Task: estimate the r2SCAN+rVV10 result for K2PaF7 (space group C2/c).
Answer: magnetization M 0.0 μ_B/atom

Q: What does HSE06 give for GaLiSeS (space group Pna21)?
A: The computed band gap is 3.7 eV.

Task: estimate the r2SCAN result for Ba3SiO2 (space group Pm).
Answer: magnetization M 0.0 μ_B/atom

Task: estimate the r2SCAN result for PO2 (space group Cm).
Answer: magnetization M 0.0 μ_B/atom

Task: estimate the r2SCAN result for TiAlBO5 (space group P21).
Answer: B_0 211 GPa

Q: What does r2SCAN give for Si2ON2 (space group Pnma)?
A: The cell volume per atom is 13 A^3/atom.
In experiments on Si2ON2 (Cmc21), the volume is 11.82 Å³/atom (diffraction).

Q: What does r2SCAN give for CaFeVO5 (space group Pbam)?
A: The magnetization M is 0.0 μ_B/atom.

Task: estimate the r2SCAN result for the calcium rhodium phosphide CaRh4P3 (space group P4/mmm).
Answer: magnetization M 0.0 μ_B/atom

Task: estimate the r2SCAN result for Ag2SrSiTe4 (space group I222).
Answer: cell volume per atom 31 A^3/atom

Task: estimate the r2SCAN result for CrSi2-type Sn2Hf.
Answer: E_form -0.3 eV per atom

Q: What does HSE06 give for VOIBr6 (space group P-1)?
A: The computed min. direct gap is 2.08 eV.

Q: What does r2SCAN give for Mn2Ga3 intermetallic (space group I4/mmm)?
A: The largest atomic magnetic moment is 3.29 Bohr magnetons, the μ_0M_s is 0.00 T, the absolute value of the spin polarization at E_F is 0.0 % and the energy by which FM order is favored over the best competing order is -35.4 meV per magnetic atom.

Q: What does r2SCAN give for SrPdAl2 intermetallic (space group Cmcm)?
A: The computed band gap is 0.0 eV.

Q: What does r2SCAN+rVV10 give for caesium tin iodide (space group C2/m)?
A: The E_form is -1.0 eV per atom.

Q: What does PBE give for potassium calcium triiodide (space group Cmcm)?
A: The magnetization M is 0.0 μ_B/atom.

Task: estimate the r2SCAN result for the copper zinc gallium sulfide CuZnGa4S8 (space group P1) (remark: the magnetic order is undecided).
Answer: magnetization M 0.0 μ_B/atom